DFT results

Compound & Symmetry & System & Method & Remark & Result & lab value \\
\hline
Ca2NI & P63/mmc, no. 194 & under biaxial strain of +3% in the (10-10) plane & B3LYP & - & calculated lowest direct band-gap energy E_dir 3.634 eV & - \\
InSnS3 & P-31m, no. 162 & - & HSE06+D3(BJ) & - & calculated lowest direct band-gap energy E_dir 1.916 eV & - \\
B2AsSb & R3m, no. 160 & uniaxially strained by +3% along [1-100] & evGW0@r2SCAN & - & calculated lowest direct band-gap energy E_dir 1.799 eV & - \\
LiKSTe4 & I-4, no. 82 & - & DFT-r2SCAN & - & calculated lowest direct band-gap energy E_dir 0.364 eV & - \\
Rb2Te5 & C2/m & - & r2SCAN+SOC & - & calculated lowest direct band-gap energy E_dir 0.803 eV & - \\
Bi3SbO2Se4 & Cm, no. 8 & - & GW (G₀W₀@r2SCAN) & - & calculated lowest direct band-gap energy E_dir 1.798 eV & - \\
SbS2 & C2/m & -0.5% biaxial strain in the (001) plane & DD-r2SCANH & - & calculated lowest direct band-gap energy E_dir 1.288 eV & - \\
spinel CdIn2O4 & - & under biaxial strain of +1.2% in the (111) plane & DFT-HSE06 & - & calculated lowest direct band-gap energy E_dir 2.543 eV; strain energy 3.105 meV atom⁻¹; ⟨σ∥⟩ (tension positive) 2.959 GPa & - \\
Ga2BAs3 & Imm2, no. 44 & - & HISS & - & calculated lowest direct band-gap energy E_dir 2.011 eV & - \\
MgAl2GeN4 & I-42m, no. 121 & under biaxial strain of +3% in the (100) plane & DFT-HSE06 & - & calculated lowest direct band-gap energy E_dir 4.313 eV & - \\
B20 RuGe & P213 & +1% uniaxial strain along [110], other dimensions held & B3PW91 & doubtful & calculated lowest direct band-gap energy E_dir 1.063 eV & unstrained RuGe (B20 cubic, P213): band gap = 0.15 eV (ceramic, electrical resistivity) \\
BaPbO3 & R-3, no. 148 & - & DFT-HSE06 & - & calculated lowest direct band-gap energy E_dir 3.156 eV & - \\
SnSe2O6 & P21/c, no. 14 & under biaxial strain of -2.4% in the (100) plane & PBEsol+D3 & - & calculated lowest direct band-gap energy E_dir 3.711 eV & - \\
Li2O & Fm-3m, no. 225 & - & DFT-HSE06 & - & calculated lowest direct band-gap energy E_dir 7.115 eV & - \\
Sc4InGaN6 & P2/m & - & rSCAN & - & calculated lowest direct band-gap energy E_dir 1.435 eV & - \\
ordered Sc0.5Ga0.5N & R3m, no. 160 & - & DFT-HSE06 & - & calculated lowest direct band-gap energy E_dir 3.321 eV & - \\
fergusonite LuNbO4 & C2/c, no. 15 & ε = +2.4% along [100], all other strain components zero & DFT-HSE06 & - & calculated lowest direct band-gap energy E_dir 5.314 eV & - \\
YN & P63/mmc, no. 194 & +4.5% [1-100]/[11-20] shear strain & DFT-HSE06 & - & calculated lowest direct band-gap energy E_dir 1.978 eV & unstrained YN (Fm-3m): smallest direct gap = 1.45 eV (powder, optical absorption edge) \\
ordered ZnS0.25Se0.75 & P-4m2, no. 115 & - & DFT-HSE06 & - & calculated lowest direct band-gap energy E_dir 2.594 eV & - \\
Sr2PdH4 & I4/mmm, no. 139 & - & TPSS & - & calculated lowest direct band-gap energy E_dir 1.226 eV & - \\
Ga2Y2BN5 & Imm2, no. 44 & - & DD-RSH-CAM & - & calculated lowest direct band-gap energy E_dir 2.203 eV & - \\
HgZn2Te3 & Imm2, no. 44 & - & DFT-HSE06 & - & calculated lowest direct band-gap energy E_dir 1.283 eV & - \\
Pb3S2Se & I4/mmm, no. 139 & - & DFT-HSE06 & - & calculated lowest direct band-gap energy E_dir 0.815 eV & - \\
KInCl4 & I-4, no. 82 & - & GW (G₀W₀@HSE06) & - & calculated lowest direct band-gap energy E_dir 6.942 eV & - \\
KAgZn3O4 & Cm, no. 8 & under biaxial strain of +2.4% in the (010) plane, other dimensions fixed & DFT-HSE06 & - & calculated lowest direct band-gap energy E_dir 1.608 eV; strain energy 9.579 meV atom⁻¹; ⟨σ∥⟩ (tension positive) 4.349 GPa & - \\
MgCd2ZnSO3 & Pm, no. 6 & - & DFT-HSE06 & - & calculated lowest direct band-gap energy E_dir 1.704 eV & - \\
Be2SnSiAs4 & I-4 & +0.8% biaxial strain in the (110) plane & DFT-HSE06 & - & calculated lowest direct band-gap energy E_dir 1.629 eV; strain energy 1.421 meV atom⁻¹; ⟨σ∥⟩ (tension positive) 1.377 GPa & - \\
ZrSiC2 & P3m1, no. 156 & under 7.5 GPa & DSH & - & calculated lowest direct band-gap energy E_dir 1.307 eV & - \\
ordered SnS0.2Se0.6Te0.2 & R3m, no. 160 & lattice fixed to that of Pb5SSe3Te & DFT-HSE06 & - & calculated lowest direct band-gap energy E_dir 0.500 eV & - \\
Al2BP3 & P3m1, no. 156 & under 3 GPa & AM05 & - & calculated lowest direct band-gap energy E_dir 1.327 eV & - \\
Be6S5O & P31m, no. 157 & under biaxial strain of +1.6% in the (0001) plane, other dimensions fixed & DD-r2SCANH & - & calculated lowest direct band-gap energy E_dir 5.666 eV & - \\
c-BN & - & - & sX-LDA & - & calculated lowest direct band-gap energy E_dir 10.60 eV & BN (hexagonal (h-BN), P63/mmc): smallest direct gap = 6.45 eV (film, doped, 300 K, photocurrent excitation spectroscopy) \\